First-principles data

According to DFT-PBEsol, tetragonal CrNb2B2 (space group P4/mbm) has an enthalpy of formation of -0.7 eV per atom.

At the DFT (LDA) level, rhombohedral Ti5Si (space group R32) shows an enthalpy of formation of -0.3 eV per atom.

At the G0W0 with spin-orbit coupling level, tetragonal BeMgSe2 (space group I-42d) shows a calculated energy gap of 4.4 eV.

At the DFT-r2SCAN level, SrGa2Te4 (space group Cccm) (elements: Ga and Te) shows a minimum Ga/Te site-exchange energy of 3.87 eV.

According to r2SCAN+rVV10, chalcopyrite magnesium germanium phosphide (face: (2 1 1)) has a contribution of {211} to the surface area of the equilibrium crystal shape (ECS) of 4 %.

According to DFT-r2SCAN, the monoclinic RhTa5 (001) surface (space group C2/m) has a r²SCAN adsorption energy E_ads of molecularly adsorbed H2O of -1.03 eV.

According to DFT-r2SCAN, rhombohedral Y4N3 (space group R-3m) (face: (0 1 8), rich: N) has a γ_(018) (most stable termination, N-rich limit) of 1.19 J/m^2 and a WF of the (018) termination with the lowest surface energy at the N-rich chemical potential limit of 2.55 eV.

According to DFT-HSE06, orthorhombic V3CaO5 (space group Cmcm) has a calculated minimum direct band gap of 0.86 eV.

At the DFT-r2SCAN level, tetragonal Pt3Pd2 (space group I4/mmm) shows a modulus of rigidity (G) of 62 GPa and an elastic modulus (E) of 170 GPa.

According to G₀W₀@r2SCAN, monoclinic Al10Si2O19 (space group Pm) (start: r²SCAN) has a minimum direct G0W0 band gap (r2SCAN starting point) of 7.56 eV and a direct QP gap minus fundamental QP gap (G_0W_0 from r2SCAN) of 0.00 eV.

At the RPBE level, the tetragonal GaZnAg6 (112) surface (space group P4/mmm) shows a RPBE ΔE_ads(*O) of 1.02 eV.

According to r2SCAN+rVV10, C at an interstitial site in wurtzite cadmium telluride (space group P63mc) has a change in cell volume induced by one extra carbon atom of -9.5 Å³ and a Δμ_tot of the cell upon incorporation of a single C atom of 0.00 Bohr magnetons.

At the the study of doping limits (r2SCAN, against HSE06's band edges) level, Zn3BeS4 (space group R3m) shows an n-type pinning energy below the CBM of 0.943 eV and a p-type pinning level E_pin − E_VBM of -0.28 eV.

According to r2SCAN+rVV10, monoclinic Sr2SiS4 (space group P21/m) has a mass per unit volume of 3.26 g/cm³, a decomposition energy (negative if stable) of -65 meV atom⁻¹ and an E_coh of 4.83 eV per atom. Experiment gives Sr2SiS4 (P21/m) a density of 3.23 g/cm³ (monoclinic, X-ray density).

According to DFT-HSE06, orthorhombic silicon monotelluride (space group Cmc21) has a calculated energy gap of 1.0 eV. Experimentally, SiTe (amorphous) has an optical gap of 1.24 eV (mobility edge to mobility edge transition, pump-probe reflectivity).

According to DFT-r2SCAN, the thortveitite-type calcium pyroarsenate (110) surface (remark: the crystal distorts in a learned potential) has an electron affinity (semilocal DFT) of 2.38 eV and a semilocal IP of 6.90 eV.

At the an estimate of Ce³⁺'s light (r2SCAN+U ΔSCF and a learned potential's force constants) level, LaP3O9 (space group C2221) shows a predicted Stokes shift ΔS of the Ce³⁺ activator of 0.10 eV and an estimated FWHM of each of the two Ce³⁺ emission bands at room temperature of 132 meV.

At the DFT-r2SCAN level, tetragonal Bi4NbTi4 (space group I4/m) shows an average volume per atom of 23 Å³ per atom.

According to DFT-r2SCAN, hexagonal Tb3WO9B (space group P63) has a bulk modulus B0 of 141 GPa.

According to DFT-r2SCAN, a dilute Al solute in MnP-type palladium monogermanide has a ΔH_sol(Al) of -0.94 eV, an enthalpy of dissolution per Al atom at saturation of 0.18 eV and a lattice volume change per dissolved aluminum atom of -1.9 Å³.

According to DFT-r2SCAN, Tl3Mo10O30 (space group C2/m) has an enthalpy of formation of -2.0 eV per atom.

According to r2SCAN+U, scaled to measurement, monoclinic zinc metasilicate pyroxene has a Mn²⁺ luminescence energy from r2SCAN+U of 1.83 eV.

At the DFT-r2SCAN level, monoclinic Ru3ZrSr4O12 (space group C2/m) shows a modulus of rigidity (G) of 51 GPa and an elastic modulus (E) of 135 GPa.

According to DFT-r2SCAN, tetragonal Ni4La2Ge3As (space group P4mm) has a calculated energy gap of 0.0 eV.

According to DFT-r2SCAN, tetragonal CuPd2Ti (space group I4/mmm) has an average volume per atom of 14 Å³ per atom.

At the B3LYP level, tetragonal Al7InZn16Cu8S32 (space group I-42m) shows an average volume per atom of 20 Å³ per atom.

According to DFT-r2SCAN, the hexagonal Zn3Pt2Sm (10-10) surface (space group P6/mmm) (remark: on the SmZn side of (10−10), next to Sm and Zn) has a r²SCAN co-adsorption energy of adjacent CH4 fragments of -0.52 eV.

According to r2SCAN+rVV10, monoclinic lanthanum stannate (space group C2/m) has a bulk modulus B0 of 85 GPa. In the lab, La2Sn2O7 (Fd-3m) shows a bulk modulus of 183 GPa (powder, synchrotron XRD in diamond anvil cell).

According to DFT-r2SCAN, the (110) surface of FeCo3 (space group Fm-3m) has a specific surface energy of 2.5 J/m^2.

According to r2SCAN+rVV10, the (10-10) surface of Zn2InGaO5 (space group P63/mmc) has an electron affinity (semilocal DFT) of 4.62 eV and a semilocal IP of 6.41 eV.

According to r2SCAN+rVV10, the monoclinic Bi2InNa3 (20-1) surface (space group P21/c) has a vacuum work function of 3.0 eV.

According to DFT-PBEsol, Hf4AlC2 (space group Cmcm) has an enthalpy of formation of -0.7 eV per atom.